With HSE06@PBE, we obtain for W$_{2}$TeSe$_{3}$ (P3m1, No. 156) a calculated energy gap of 1.29 eV.
Calculations on the (100) surface of Al4N3F3 (C2) (4.1 Å film) with PBE0@PBE yield a calculated energy gap of 2.41 eV.
With HSEsol, we obtain for a sheet of Sn$_{2}$H (F substitution at the outermost H sites) (remark: doubtful: the step to a band edge, which was taken from another method's bands, may not hold here) a calculated energy gap of 0.00 eV.
Calculations on vacancy-ordered double perovskite Cs2PbCl6 (Fm-3m) with MACE-MPA-0+D3(BJ) (machine-learned potential) yield a volume per atom of 32.6 Å3/atom. As measured, it has a volume of 31.38 Å³/atom (diffraction).
With PBE, we obtain for a (100)-oriented surface of TiO$_{2}$(B) (C2/m, No. 12) (thickness t = 11.7 Å) a specific surface energy of 0.68 J m-2. When TiO2 (rutile, P42/mnm) is measured, the mean surface energy is 2.2 J/m² (surface enthalpy).
With PBE, we obtain for rutile MoO$_{2}$(100) surface (thickness t = 4.6 Å) a workfunction of 4.21 eV. When MoO2 (P21/c) is measured, the work function is 5.9 eV (photoemission spectroscopy).
With vdW-DF-cx, we obtain for hexagonal La$_{2}$O$_{3}$(001) surface (thickness t = 12.1 Å) (remark: doubtful: it includes the strain energy of another functional's geometry) a specific surface energy of 1.00 J m-2.
With r2SCAN, we obtain for Cl substituting for O (next to 1 Fe and 2 Sb) in FeSbO4 (Cmmm) (1 in 16) (remark: doubtful) a total magnetic moment per cell of 0.079 Bohr magnetons and a maximum atom-resolved spin moment of 3.880 Bohr magnetons.
Calculations on Ti$_{2}$GeSi$_{3}$(100) surface (C2, No. 5) (thickness t = 8.4 Å) with vdW-DF-cx yield a workfunction of 4.34 eV.
Calculations on a neutral $\mathrm{Vac_{Al}}$ center (site 2 of 2) in SnAl$_{2}$PbO$_{6}$ (R3, No. 146) (40 atoms/cell) with PBEsol yield a total magnetic moment per cell of 0.926 Bohr magnetons and a maximum atom-resolved spin moment of 0.074 Bohr magnetons.
With revPBE, we obtain for Zn$_{3}$HgTe$_{3}$Se (Cm, No. 8) (remark: doubtful: it includes the strain energy of another functional's geometry) a mixing energy relative to HgZn$_{3}$Se$_{4}$ and HgZn$_{3}$Te$_{4}$ in the Cm structure of 13.01 meV/atom.
With r2SCAN, we obtain for a $\mathrm{Ge_{P}}$ center (site 3 of 6) in NbTaP$_{2}$ (Cm, No. 8) (1 of 18 replaced) an a-axis lattice constant of 15.21 Å, a b of 3.334 Å, a lattice parameter c of 10.05 Å, a mean dopant–neighbour distance over the 6 closest atoms of 2.589 Å and a change in cell volume per atom of 0.613 %.
Calculations on WZ AlAs(10$\bar{1}$0) surface (thickness t = 13.8 Å) with RPBE (remark: doubtful: it includes the strain energy of another functional's geometry) yield a specific surface energy of 0.52 J m-2.
Calculations on Cu3Au-type InLa$_{3}$(111) surface (thickness t = 5.9 Å) with PBE yield a workfunction of 3.08 eV.
With revPBE, we obtain for the (110) surface of FeCoO2 (P4/mmm) (6.3 Å film) (remark: not the ground state; doubtful: it includes the strain energy of another functional's geometry) a specific surface energy of 0.47 J m-2.
Calculations on a sheet of In$_{2}$TeSe with revTPSS yield a calculated energy gap of 1.28 eV.